crystal & space group & system & functional & volume [Å³ per atom] & expt. \\
\hline
rock-salt SnTe & - & - & WC & 32 & volume = 31.45 Å³/atom (diffraction) \\
ZnTe & F-43m & -2.4% biaxial strain in the (001) plane & LAK & 29 & unstrained ZnTe (F-43m): volume = 28.08 Å³/atom (diffraction) \\
Mo2AsP & P-6m2 & - & LDA & 15 & - \\
rock-salt CaS & Fm-3m & at 4 GPa & PBEsol & 21 & CaS (Fm-3m) at ambient pressure: volume = 23.03 Å³/atom (diffraction) \\
stishovite (SiO2) & P4_2/mnm & at 8 GPa & BKS (force field) & 7 & SiO2 (P42/mnm) at ambient pressure: volume = 7.79 Å³/atom (diffraction) \\
AlBP2 & R3m & +2% uniaxial strain along [11-20] & PET-OMat-S (machine-learned potential) & 16 & - \\
ordered In0.5Ga0.5P & P3m1 & - & GFN1-xTB (tight binding) & 24 & - \\
CsCl-type AgLi & - & +2% biaxial strain in the (110) plane & LDA & 14 & unstrained AgLi (Pm-3m): volume = 15.90 Å³/atom (diffraction) \\
zinc-blende ZnSe & F-43m & -0.8% uniaxial strain along [001] & rev-vdW-DF2 & 23 & unstrained ZnSe (F-43m): volume = 22.76 Å³/atom (diffraction) \\
SnGaSrH & P3m1 & - & PBE & 23 & volume = 22.59 Å³/atom (diffraction) \\
rock-salt LaTe & Fm-3m & at 4.5 GPa & PBE & 32 & LaTe (Fm-3m) at ambient pressure: volume = 33.22 Å³/atom (diffraction) \\
rutile SnO2 & - & at 4 GPa & rev-vdW-DF2 & 12 & SnO2 (P42/mnm) at ambient pressure: volume = 11.91 Å³/atom (diffraction) \\
SnCaN2 & R-3m & - & r2SCAN & 19 & - \\
cubic Laves phase Rh2Sr & - & - & PBE & 20 & - \\
CuW3 & Pm-3m & - & PBEsol & 15 & - \\
NiYC2 & Amm2 & - & PBE & 12 & - \\
CuAl2-type In2Ag & - & - & SevenNet-0 (machine-learned potential) & 24 & volume = 22.17 Å³/atom (diffraction) \\
K2NiF4-type MgK2F4 & - & - & SevenNet-l3i5 (machine-learned potential) & 16 & - \\
GeC & R-3m & - & GFN1-xTB (tight binding) & 13 & - \\
cubic ReO3 & Pm-3m & - & PBE & 13 & volume = 13.02 Å³/atom (diffraction) \\
Ta3Ti & Cmmm & - & r2SCAN & 18 & - \\
CuAgI2 & P-4m2 & - & GFN1-xTB (tight binding) & 33 & - \\
Be & P6_3/mmc & - & PBE & 8 & volume = 8.11 Å³/atom (diffraction) \\
AlB2-type NbB2 & - & - & r2SCAN & 9 & - \\